{"compound": "CuO", "space_group": "P42/m, No. 84", "experiment": "CuO (C2/c): volume = 10.13 Å³/atom (diffraction)", "method": "r2SCAN+rVV10", "average volume per atom [A^3/atom]": 9.9}
{"compound": "BaRhO3", "space_group": "Pm-3m, No. 221", "experiment": "BaRhO3 (P63/mmc): volume = 13.78 Å³/atom (diffraction)", "method": "r2SCAN meta-GGA", "average volume per atom [A^3/atom]": 13.0}
{"compound": "Rb2TiTaTe6", "space_group": "P2/c, No. 13", "method": "r2SCAN+rVV10", "average volume per atom [A^3/atom]": 33.5}
{"compound": "CuZnBS3", "space_group": "Cc, No. 9", "method": "r2SCAN meta-GGA", "average volume per atom [A^3/atom]": 15.8}
{"compound": "BaCd2P2", "space_group": "P-3m1", "method": "r2SCAN meta-GGA", "average volume per atom [A^3/atom]": 25.7}
{"compound": "GeI2", "space_group": "R-3m, No. 166", "experiment": "GeI2 (P-6m2): volume = 32.94 Å³/atom (diffraction)", "method": "r2SCAN+rVV10", "average volume per atom [A^3/atom]": 35.7}
{"compound": "NaTaSe3", "space_group": "Cmc21, No. 36", "method": "r2SCAN meta-GGA", "average volume per atom [A^3/atom]": 27.5}
{"compound": "P2H4", "space_group": "P21/c", "method": "r2SCAN+D4", "average volume per atom [A^3/atom]": 13.5}
{"compound": "LiBaBi", "space_group": "P63/mmc, No. 194", "method": "DFT (PBE)", "average volume per atom [A^3/atom]": 33.8}
{"compound": "CuNiBr4", "space_group": "Pmn21, No. 31", "method": "r2SCAN+U+rVV10", "average volume per atom [A^3/atom]": 23.9}
{"compound": "NaScF4", "space_group": "P2/c, No. 13", "experiment": "NaScF4 (P31): volume = 12.50 Å³/atom (293 K, diffraction)", "method": "r2SCAN meta-GGA", "average volume per atom [A^3/atom]": 13.5}
{"compound": "wurtzite-derived Mg2SbN3", "method": "r2SCAN meta-GGA", "average volume per atom [A^3/atom]": 13.5}
{"compound": "Al3VO6", "space_group": "R-3, No. 148", "method": "DFT (PBE)", "average volume per atom [A^3/atom]": 9.1}
{"compound": "CuCr2B2O10", "space_group": "C2, No. 5", "method": "DFT (PBE)", "average volume per atom [A^3/atom]": 14.4}
{"compound": "Gd3AuO6", "space_group": "P-1, No. 2", "experiment": "volume = 14.15 Å³/atom (diffraction)", "method": "r2SCAN meta-GGA", "average volume per atom [A^3/atom]": 14.1}
{"compound": "Au3SBr", "space_group": "Pmma, No. 51", "method": "r2SCAN+rVV10", "average volume per atom [A^3/atom]": 24.6}